cubic gallium antimonide
functional: LDA
cell volume per atom: 28 Å3/atom

orthorhombic Sn2Au3Ni3 (Pmm2)
functional: MACE-MPA-0 (machine-learned potential)
cell volume per atom: 16 Å3/atom

V2LiO4 spinel, +1.5% isotropic strain within the (001) plane
functional: PBEsol
cell volume per atom: 10 Å3/atom
experiment: unstrained V2LiO4 (Fd-3m): volume 10.00 Å³/atom (295 K, diffraction)

rhombohedral SnCSi6 (R3m)
functional: PET-OMat-S (machine-learned potential)
VRH shear modulus G: 51.22 GPa
aggregate Young's modulus Y (VRH): 129.2 GPa
elastic modulus C11: 167.1 GPa
elastic modulus C12: 61.83 GPa
elastic modulus C13: 44.72 GPa
elastic modulus C33: 175.9 GPa

monoclinic MnCrB8 (C2/m)
functional: LDA
net magnetization: 0.0 μB per atom

tetragonal Re5Cr2W8 (P4_2/mnm)
functional: PBE
cell volume per atom: 16 Å3/atom

tetragonal perovskite PTO
functional: revPBE
ΔE relative to Pm-3m: -65.07 meV atom⁻¹

NaP (P4/mmm)
functional: PET-OMat-S (machine-learned potential)
cell volume per atom: 18 Å3/atom
experiment: NaP (P212121): volume 21.60 Å³/atom (diffraction)

monoclinic VInCd2O6 (C2/m), uniaxial strain ε = +2% along [001]
functional: PBEsol
calculated energy gap: 1.1 eV

cubic STO
functional: RPBE
remark: doubtful
orientationally averaged effective hole mass (harmonic average): 1.181 m_0

CrFe2Co2Ni7 (P-4m2)
functional: PBEsol
net magnetization: 1.0 μB per atom

trigonal AgRbGeF6 (P3m1), uniaxial strain ε = +1.6% along [0001]
functional: PET-OMAD-S+D3(BJ) (machine-learned potential)
cell volume per atom: 15 Å3/atom

tetragonal PdCoNi2 (P4/mmm)
functional: EAM (force field)
remark: without LO-TO splitting
maximum zone-center phonon frequency (no LO-TO splitting): 288 cm^-1

Ta2MoCd (Fm-3m)
functional: PET-OMAD-S (machine-learned potential)
elastic modulus C11: 185.2 GPa
elastic modulus C12: 199.6 GPa
elastic modulus C44: 39.88 GPa

orthorhombic WAu2S4 (Ima2)
functional: LDA
remark: doubtful: it includes the strain energy of another functional's geometry
energy relative to the ordered P-42m structure: 192.9 meV atom⁻¹

trigonal Ti3WSe5TeS2 (P3m1)
functional: r2SCAN+rVV10
density of states within about 0.4 eV of the Fermi energy: 0.293 states/eV per atom

β-lithium phosphate (Pmn2_1)
functional: PBE
length of lattice vector a: 6.148 angstrom
cell parameter along the b axis: 5.275 angstrom
c lattice constant: 4.898 angstrom
volumetric mass density: 2.421 g/cm³
average nearest-neighbor distance: 1.704 angstrom
shortest bond length from Li to its first coordination sphere: 1.933 angstrom
experiment: a = 6.13, c = 4.87 Å (powder X-ray diffraction, on the paper's own axes), density 2.46 g/cm³ (lithiophosphate, measured specific gravity)

tetragonal HfAl2CaO6 (P4/mmm)
functional: MACE-MPA-0 (machine-learned potential)
elastic modulus C44: 121.4 GPa
Poisson's ratio νH in the Hill approximation: 0.244
longitudinal acoustic velocity (polycrystalline average): 7.514 km s⁻¹
aggregate shear-wave velocity VS: 4.372 km s⁻¹
ΘD (elastic): 670.7 K

orthorhombic CeNa2Te2F (Cmmm)
functional: SevenNet-0 (machine-learned potential)
cell volume per atom: 32 Å3/atom

indium(III) chloride (InCl3), 2D form
functional: r²SCAN
electron affinity (EA): 4.0 eV

hexagonal TaWTe4 (P-6m2), -1.5% isotropic strain within the (0001) plane
functional: rev-vdW-DF2
length of lattice vector a: 3.551 angstrom
c lattice constant: 14.08 angstrom
volumetric mass density: 9.456 g/cm³
average nearest-neighbor distance: 2.761 angstrom
shortest bond length from W to its first coordination sphere: 2.740 angstrom
first-shell W bond distance (max.): 2.740 angstrom

α-tungsten carbide
functional: MACE-MPA-0 (machine-learned potential)
lowest q = 0 optical phonon frequency ν_opt (minus sign if imaginary): 579.0 cm^-1

rhombohedral Hg4SeTe3 (R3m)
functional: PBEsol
ΔEf: -0.1 eV per atom

hexagonal Ba2H3NO6 (P-62m), uniaxial [0001] strain of +2%, laterally clamped
functional: HSE06@PBE
calculated energy gap: 4.6 eV